| compound | symmetry | system | method | result | expt. |
|---|---|---|---|---|---|
| Al$_{6}$Se$_{5}$S | - | 2D sheet, +2% biaxial strain in its plane | HSEsol | ionisation energy 6.43 eV | - |
| InGaN2 | P-4m2 | -3% biaxial strain in the (001) plane, other dimensions held | GW (G0W0 from PBE) | computed VBM–CBM gap 0.97 eV | In0.5Ga0.5N (alloy, wurtzite, P63mc): band gap = 1.75 eV (film, 295 K, optical absorption) |
| BaSbBr | Fdd2 | - | GGA-PBEsol | E$_{f}$ -1.03 eV/atom | - |
| Al$_{3}$As$_{2}$Sb | P3m1, #156 | - | PET-OMat-S+D3(BJ) (machine-learned potential) | E$_{f}$ -0.26 eV/atom | - |
| HfO2 | Pca21 | +2.4% biaxial strain in the (001) plane | PBE0@PBE | computed VBM–CBM gap 7.03 eV | unstrained HfO2 (phase not stated): band gap = 5.65 eV (indirect) |
| ordered W$_{0.75}$Mo$_{0.25}$O$_{3}$ | P4mm, #99 | +1.5% biaxial strain in the (001) plane, other dimensions held | GGA-PBEsol | mean biaxial stress (tension positive) 7.651 GPa | - |
| pyrochlore Mn$_{2}$Y$_{2}$O$_{7}$ | - | spins ferromagnetic | GGA-PBEsol | average volume per atom 10.9 Å³/atom | Mn2Y2O7 (Fd-3m): volume = 11.03 Å³/atom (diffraction) |
| Zr3O | R-3c | - | r²SCAN | average volume per atom 18.0 Å³/atom | volume = 17.83 Å³/atom (diffraction) |
| ThPb3 | Pm-3m | - | SevenNet-0 (machine-learned potential) | polycrystalline longitudinal sound velocity 2.513 km/s; polycrystalline transverse sound velocity 0.942 km/s; Θ$_{D}$ (elastic) 102.6 K | - |
| CuAl2-type Sn$_{2}$Fe | - | spins alternating (001) planes | GGA-PBEsol | average volume per atom 17.8 Å³/atom | Sn2Fe (I4/mcm): volume = 18.92 Å³/atom (295 K, diffraction) |
| KO$_{4}$Cl | F$\bar{4}$3m, #216 | at 3 GPa | GGA-PBE | computed VBM–CBM gap 5.40 eV | KO4Cl (Pnma) at ambient pressure: band gap = 6.0 eV (approximate value) |
| NbTe$_{2}$ | - | 2D sheet | GGA-PBEsol | density of states within about 0.2 eV of the Fermi energy 1.131 states/eV per atom | - |
| ordered PbS$_{0.5}$Se$_{0.5}$ | C2/m, #12 | - | r²SCAN | minimum first-shell distance around S 2.999 Å; longest S–X distance (X = first-shell neighbor) 3.022 Å | - |
| BaCaZr2O6 | No. 123 | - | r²SCAN | density 5.259 g/cm³; mean NN distance 2.237 Å; cell parameter a 4.160 Å; lattice parameter c 8.316 Å; mean Zr-site bond distance (CN = 6) 2.080 Å | - |
| double perovskite TiLa$_{2}$MgO$_{6}$ | - | -1.6% uniaxial strain along [100] | GGA-PBEsol | longest La–X distance (X = first-shell neighbor) 2.761 Å; mean lateral strain ε$_{lat}$ 0.547 % | - |
| TiWO5 | Amm2 | - | GGA-PBEsol | cell parameter a 3.760 Å; unit-cell parameter b 3.801 Å; lattice parameter c 12.67 Å; density 5.715 g/cm³; mean NN distance 1.883 Å; minimum first-shell distance around W 1.815 Å | - |
| PtPd$_{2}$Co | P2/m, #10 | - | GGA-PBEsol | density 14.03 g/cm³; mean NN distance 2.688 Å; cell parameter a 4.647 Å; unit-cell parameter b 2.702 Å; lattice parameter c 4.663 Å; interaxial angle β in the conventional cell 109.3 ° | - |
| InTe | P6$_{3}$/mmc, #194 | - | PBE+D3(BJ) | computed minimum direct band gap 0.304 eV | InTe (P63/mmc): band gap = 1.8 eV (film, 2 layers, scanning tunnelling spectroscopy) |
| Ge$_{2}$Si$_{5}$C | Pmm2, #25 | - | rev-vdW-DF2 | density of states within about 0.2 eV of the Fermi energy 0.034 states/eV per atom | - |
| Ni$_{3}$Co | I4/mmm, #139 | - | r²SCAN | net magnetization 0.98 μ_B/atom | Ni3Co (Fm-3m): saturation moment per atom = 0.9 μB (extrapolated to 0 K and infinite field, magnetic induction) |
| ordered Cd$_{0.5}$Zn$_{0.5}$Te | P3m1, #156 | - | r²SCAN | E$_{f}$ -0.54 eV/atom | - |
| HfSnSi2O8 | I-4m2 | - | DFT-LDA | electron effective mass m* 0.43 mₑ | - |
| TaNbO5 | C2/m | - | GGA-PBE | minimum first-shell distance around Nb 1.916 Å; longest Nb–X distance (X = first-shell neighbor) 2.237 Å | - |
| AlGaInP$_{3}$ | P3m1, #156 | - | PBE0 | computed VBM–CBM gap 2.46 eV | - |